Mg (Im-3m) by PET-MAD-S 1.6 (machine-learned potential) → bulk modulus 37 GPa; vs lab value: Mg (P63/mmc): bulk modulus = 35.4 GPa (isothermal)
InAl3P2Sb2 (Cm) by DFT-PBE → bulk modulus 58 GPa
PbSnSr6O2 (Fm-3m) by PBE+D3(BJ) → bulk modulus 48 GPa
Mg2GeSiN4 (Pc) by DFT-PBEsol → bulk modulus 166 GPa
SnMg2SiN4 (P21) by SevenNet-0 (machine-learned potential) → bulk modulus 141 GPa
Cd2Hg2SSe3 (Pm) by Stillinger-Weber (force field) → bulk modulus 55 GPa
zircon-type thorium germanate by DFT-r2SCAN → bulk modulus 169 GPa; vs lab value: bulk modulus = 184 GPa (zircon, 300 K, high-pressure powder x-ray diffraction)
CdZn3Mg2O6 (Cm) by SevenNet-l3i5 (machine-learned potential) → bulk modulus 117 GPa
Cd2Zn2TeSe2S (P2) by Stillinger-Weber (force field) → bulk modulus 62 GPa
AlGa4Sb5 (Imm2) by PET-OMat-S (machine-learned potential) → bulk modulus 47 GPa
MoW2Si4Ge2 (C2) by PET-OMat-S (machine-learned potential) → bulk modulus 191 GPa
HgCaAs (P-62m) by PET-OMAD-S (machine-learned potential) → bulk modulus 52 GPa
SnSi3 (C2/m) by GFN1-xTB (tight binding) → bulk modulus 84 GPa
NiRuSi4 (P4/mmm) by DFT-PBE → bulk modulus 157 GPa
SnSi3S4Se4 (P1) by MACE-MPA-0 (machine-learned potential) → bulk modulus 20 GPa
GaIn4P5 (R3m) by DFT-PBEsol → bulk modulus 69 GPa
gallium metaphosphate (Cc) by MACE-MPA-0+D3(BJ) (machine-learned potential) → bulk modulus 64 GPa
Hg3CdTe4 (P-43m) by DFT-PBEsol → bulk modulus 42 GPa
La4As3N (Pm-3m) by DFT-PBE → bulk modulus 71 GPa
Zn4Cd2Se3Te3 (P3m1) by MACE-MPA-0 (machine-learned potential) → bulk modulus 45 GPa
Au3Cr (Pm-3m) by DFT-PBEsol → bulk modulus 169 GPa
Ga5AsSb4 (Imm2) by DFT-PBE → bulk modulus 47 GPa
Cd4SeS2Te (Pm) by PET-OMat-S (machine-learned potential) → bulk modulus 45 GPa
In2YNa3S6 (C2/m) by DFT-PBEsol → bulk modulus 50 GPa